Compound  Symmetry  Case  Theory  Remark  Result  experiment
MoRe3B4  P-3m1  -  DFT (r2SCAN)  -  volume 11 Å³ per atom  -
Zn2Au2Cs (105) surface  I4/mmm  -  DFT (r2SCAN)  perhaps lowered by a distortion  surface energy 0.3 J/m²  -
Ru2BaGe2  I4/mmm  -  DFT (PBEsol)  -  shear modulus 51 GPa; Young's modulus 123 GPa  -
BaZrPo3  Pnma  -  r2SCAN+rVV10  -  energy of formation -1.2 eV per atom  -
Cr2Ga3La3O12  Ia-3d  -  r2SCAN+U  -  largest atomic moment 2.48 μB; magnetisation 0.00 T; lead of parallel spins over the best other order -1 meV per magnetic atom  -
La2AcRhO7  Cmcm  -  hybrid DFT (HSE06)  -  theoretical least direct gap 1.21 eV  -
Zn3HgSb8  P21  temperature: 600, bands: hse06, carriers: electrons, doping: 19  strained cells' stresses (r2SCAN+rVV10)  -  longitudinal modulus, as AMSET was given it 75 GPa  -
Tl4Al3Ge3O12F  P-43n  (111) surface  DFT (r2SCAN)  may be polar  surface energy 1.2 J/m²  -
(C2H6)(CH4)(HCl)2(PBrF2)  P-1  (201) surface plane  r2SCAN+rVV10  perhaps lowered by a distortion  surface energy 0.1 J/m²  -
MoOS  R3m  temperature: 300  r2SCAN+rVV10  -  lattice thermal conductivity along c at 300 K by the Boltzmann equation in r2SCAN 3.75 W/(m K); rise in the lattice thermal conductivity in r2SCAN with dispersion forces at 300 K with one isotope of each element 12.1 %  -
AlReGe  P4/nmm  -  DFT (r2SCAN)  -  density 11.04 g/cm³; energy above competing phases 32 meV/atom; cohesive energy 5.23 eV/atom  -
Nb2Fe2SnTe  P-4m2  -  hybrid DFT (HSE06)  -  theoretical band gap 1.1 eV  -
B1 magnesium monosulfide  -  -  hybrid DFT (HSE06)  -  theoretical least direct gap 4.82 eV  -
HfY2S5  Pnma  -  r2SCAN+rVV10  -  net moment 0.0 μB per atom  -
AgBi3O6  P21/c  (011) surface  DFT (r2SCAN)  perhaps lowered by a distortion  surface energy 0.5 J/m²  -
cassiterite (tin(IV) oxide)  -  temperature: 300  Boltzmann equation in PET-MAD, on a structure that the potential relaxed and DFT didn't  -  mean lattice thermal conductivity at 300 K by the Boltzmann equation in a learned potential 44.68 W/(m K); lattice thermal conductivity in its best direction at 300 K by the Boltzmann equation in a learned potential 59.20 W/(m K); lattice thermal conductivity in its worst direction at 300 K by the Boltzmann equation in a learned potential 37.42 W/(m K); ratio of the best direction's lattice thermal conductivity to the worst's at 300 K by the Boltzmann equation in a learned potential 1.58; mean lattice thermal conductivity with one isotope of each element at 300 K by the Boltzmann equation in a learned potential 47.35 W/(m K); mean width of the phonons, as a share of their frequency, at 300 K by the Boltzmann equation in a learned potential 0.67 %  thermal conductivity 30.4 W/(m K) (328 K)
Ta3Lu2N4  P63/mmc  -  DFT (r2SCAN)  -  density 14.12 g/cm³; energy above competing phases 37 meV/atom; cohesive energy 7.28 eV/atom; states at Fermi level 0.16 per eV per atom  -
Ga3LiN3H  P3m1  -  hybrid DFT (HSE06)  -  theoretical least direct gap 3.40 eV; density 4.94 g/cm³; energy above competing phases 43 meV/atom  -
Mo2Li3N4  P-6m2  -  DFT (r2SCAN)  -  energy of formation -0.7 eV per atom  -
Al4Ga  R-3m  -  DFT (r2SCAN)  -  spin polarisation of the current, negative for the minority spin 0.00 %; lowest plasma frequency of any direction 11.21 eV; highest plasma frequency of any direction 11.37 eV; resistivity times mean free path 5.9 10⁻¹⁶ Ω m²; resistivity times mean free path, along the best axis 5.9 10⁻¹⁶ Ω m²; resistivity times mean free path, along the worst axis 6.0 10⁻¹⁶ Ω m²  -
BaPbTi2O6  Amm2  -  DFT (r2SCAN)  -  volume 13 Å³ per atom  -
Sc5O4N  R-3m  -  DFT (r2SCAN)  -  bulk modulus 194 GPa  -
GaCdHg2Mg4 (211) surface  I4/mcm  -  DFT (r2SCAN)  -  surface energy 0.7 J/m²  -
rhombohedral LaAlO3  R-3c  -  DFT (r2SCAN)  -  shear modulus 110 GPa; Young's modulus 280 GPa  -
orthorhombic perovskite VCaO3  -  -  DFT (r2SCAN)  -  volume 11 Å³ per atom  -
CuMg2  Fddd  -  DFT (r2SCAN)  -  volume 18 Å³ per atom  volume 18.22 Å³/atom (diffraction)
MgPb4Se5  C2/m  -  r2SCAN+rVV10  -  net moment 0.0 μB per atom  -
CuCaO2  C2/m  -  r2SCAN+U  -  largest atomic moment 0.66 μB; magnetisation 0.00 T; lead of parallel spins over the best other order -3 meV per magnetic atom  CuCaO2 (P4/mmm): ordered moment 0.51 μB (for Cu)
In2Y5O2  Imma  -  DFT (r2SCAN)  -  phonon-limited resistivity at 300 K along the best direction in r2SCAN, with any correction for spin-orbit coupling 71.19 μΩ cm  -
Sr3Al2O6  R-3c  -  hybrid DFT (HSE06)  -  energy of formation -3.0 eV per atom  Sr3Al2O6 (Pa-3): formation enthalpy -3544.7 kJ/mol (298 K)
In2PtSr2As3  P-6m2  -  DFT (r2SCAN)  -  volume 27 Å³ per atom  -
β-SnS  Cmcm  -  r2SCAN+rVV10  -  energy of formation -0.5 eV per atom  SnS (Pnma): formation enthalpy -100 kJ/mol (298 K)